{"formula": "Zn₃CdSeS₃", "sg": "Amm2, no. 38", "xc": "rMGGAC", "theoretical bandgap energy [eV]": 2.18}
{"formula": "MoSbBi", "sg": "I4/mmm", "xc": "r2SCAN-L", "remark": "doubtful: it includes the strain energy of another functional's geometry", "formation energy per atom [eV/atom]": 0.11}
{"formula": "GaScY₂N₄", "sg": "Pmmm, no. 47", "case": "in the Y₂ScInN₄ lattice", "xc": "r2SCAN+SOC", "theoretical bandgap energy [eV]": 0.70}
{"formula": "Ge2SnTe4", "sg": "C2/m", "xc": "PET-OMAD-S (machine-learned potential)", "formation energy per atom [eV/atom]": -0.08}
{"formula": "Co₂RuScC", "sg": "P4/mmm, no. 123", "case": "-2% biaxial strain parallel to (001)", "xc": "PET-OMat-S (machine-learned potential)", "frequency of the lowest Γ-point optical mode (negative values denote imaginary frequencies) [cm⁻¹]": 130.4}
{"formula": "AgTaHf", "sg": "P4/nmm, no. 129", "xc": "r²SCAN", "phonon resistivity ρ_ph perpendicular to c at T = 300 K [μΩ cm]": 24.96, "e-ph resistivity at 300 K (I ∥ c) [μΩ cm]": 44.12, "total EPC strength λ": 0.590, "average distance an electron travels between collisions at 300 K [nm]": 4.162}
{"formula": "BaY2S2Se2", "sg": "Cccm", "xc": "HSE", "theoretical lowest direct bandgap [eV]": 3.267}
{"formula": "GaTi₄GeN₂", "sg": "P6̄m2, no. 187", "xc": "PET-OMat-S (machine-learned potential)", "elastic constant C44 [GPa]": 115.9, "ν_VRH": 0.252, "aggregate compressional wave velocity V_P [km/s]": 6.892, "S-wave velocity of the polycrystalline material [km/s]": 3.969, "Θ_D (elastic) [K]": 557.3}
{"formula": "CaAuSb", "sg": "P63mc", "xc": "GGA-PBEsol", "bulk elastic modulus [GPa]": 64}
{"formula": "Pb2Zn3Se3Te2", "sg": "R3m", "case": "on the lattice of Cd2Zn3Se3Te2", "xc": "r²SCAN", "remark": "without LO-TO splitting", "highest phonon wavenumber at q = 0 (without LO–TO splitting) [cm⁻¹]": 250}
{"formula": "zinc-blende HgSe", "sg": "F-43m", "measured": "volume = 28.15 Å³/atom (diffraction)", "xc": "LDA", "atomic volume [A^3/atom]": 28.0}
{"formula": "RuIrGe", "sg": "P6̄2m, no. 189", "xc": "HSE", "formation energy per atom [eV/atom]": -0.10}
{"formula": "VLa₂ZnO₆", "sg": "R3̄, no. 148", "xc": "PET-OMat-S (machine-learned potential)", "atomic volume [A^3/atom]": 12.5}
{"formula": "RuNb₅", "sg": "Cmmm, no. 65", "xc": "GGA-PBEsol", "bulk elastic modulus [GPa]": 209}
{"formula": "Ta2GeSi3", "sg": "C2", "measured": "TaGe0.5Si1.5 (alloy, P6222): resistivity = 73 μΩ cm (298 K)", "xc": "r²SCAN", "resistivity ρ at 300 K [μΩ cm]": 26.4}
{"formula": "BaSiP₂O₈", "sg": "C2/m, no. 12", "case": "-1% [010] uniaxial strain", "xc": "HSE06+BSE", "real part of the complex refractive index at 589 nm with excitonic effects": 1.728}
{"formula": "HfCu₂BaS₄", "sg": "I222, no. 23", "case": "+2.4% strain along [100], no Poisson relaxation", "xc": "r²SCAN", "frequency of the lowest Γ-point optical mode (negative values denote imaginary frequencies) [cm⁻¹]": 30.02, "mean electronic dielectric constant ε_∞": 5.718, "isotropically averaged refractive index n(λ → ∞)": 2.391}
{"formula": "LiAlSe₂ (lithium aluminum selenide)", "sg": "P3̄m1, no. 164", "case": "in the LiAlS₂ lattice", "xc": "r²SCAN", "avg. NN distance r_NN [Å]": 2.492, "⟨d_NN⟩ (Se site, 6-fold coordination) [Å]": 2.511}
{"formula": "GaInAs₂", "sg": "R3m, no. 160", "case": "in the InGaP₂ lattice", "measured": "Ga0.5In0.5As (alloy, F-43m): band gap = 0.72 eV (polycrystal, 300 K, direct, n = 5e16 to 2.5e18 cm-3, photoconductivity)", "xc": "HSE03", "theoretical bandgap energy [eV]": 0.98}
{"formula": "Ga₂MgTe₄", "sg": "R3̄m, no. 166", "xc": "HSE06+D3(BJ)", "theoretical bandgap energy [eV]": 0.78}
{"formula": "Ru₅Ag₂", "sg": "I4/mmm, no. 139", "xc": "vdW-DF2", "remark": "doubtful: it includes the strain energy of another functional's geometry", "formation energy per atom [eV/atom]": 0.34}
{"formula": "GaCuPdIr", "sg": "F4̄3m, no. 216", "case": "at 10 gigapascals", "xc": "optB88-vdW", "theoretical bandgap energy [eV]": 0.00}
{"formula": "Li₂K₂SeTe", "sg": "P4mm, no. 99", "xc": "PET-OMat-S (machine-learned potential)", "frequency of the lowest Γ-point optical mode (negative values denote imaginary frequencies) [cm⁻¹]": 77.40}
{"formula": "Sn₃CoFe₂", "sg": "Cmmm, no. 65", "xc": "PBEsol+DMFT", "largest long-lived d-shell local moment in the paramagnetic state [Bohr magnetons]": 1.587, "largest equal-time local magnetic moment of any d shell [Bohr magnetons]": 2.198, "quasi-particle mass in units of the bare band mass": 3.443}